| crystal | space group | case | theory | remark | result | lab value |
|---|---|---|---|---|---|---|
| KLaSn2O6 | P4/mmm | +0.5% biaxial strain in the (110) plane | HSE06@PBE | - | computed electronic band gap 3.5 eV | - |
| Al3InN4 | I4/mmm | - | DFT-LDA | doubtful | average electron effective mass 0.35 m0 | - |
| Na₂CrO₄ | No. 63 | - | HSEsol | - | computed electronic band gap 4.1 eV | - |
| AgIn | No. 164 | +2% (0001) biaxial strain | AM05 | - | atomic volume 21 Å³ per atom | - |
| HfZr₃S₈ | - | 2D sheet | GGA-PBE | - | lattice constant a 7.355 Å; ⟨dNN⟩ 2.563 Å; distance between the outermost atomic planes 2.899 Å | - |
| Al₂InGaO₆ | No. 164 | - | SevenNet-l3i5 (machine-learned potential) | - | lowest optical phonon frequency at Γ (imaginary shown as negative) 94.90 cm-1 | - |
| L10 FeNi | No. 123 | (001) biaxial strain, ε∥ = +2%, ε⊥ = 0 | rSCAN | - | net magnetization 1.8 μB per atom | unstrained Fe0.5Ni0.5 (alloy, Fm-3m): saturation moment per atom = 1.69 μB (experimental value quoted from Swartzendruber et al.) |
| 1T-HfSe2 | P-3m1 | at 4 GPa | DFT-LDA | - | atomic volume 22 Å³ per atom | - |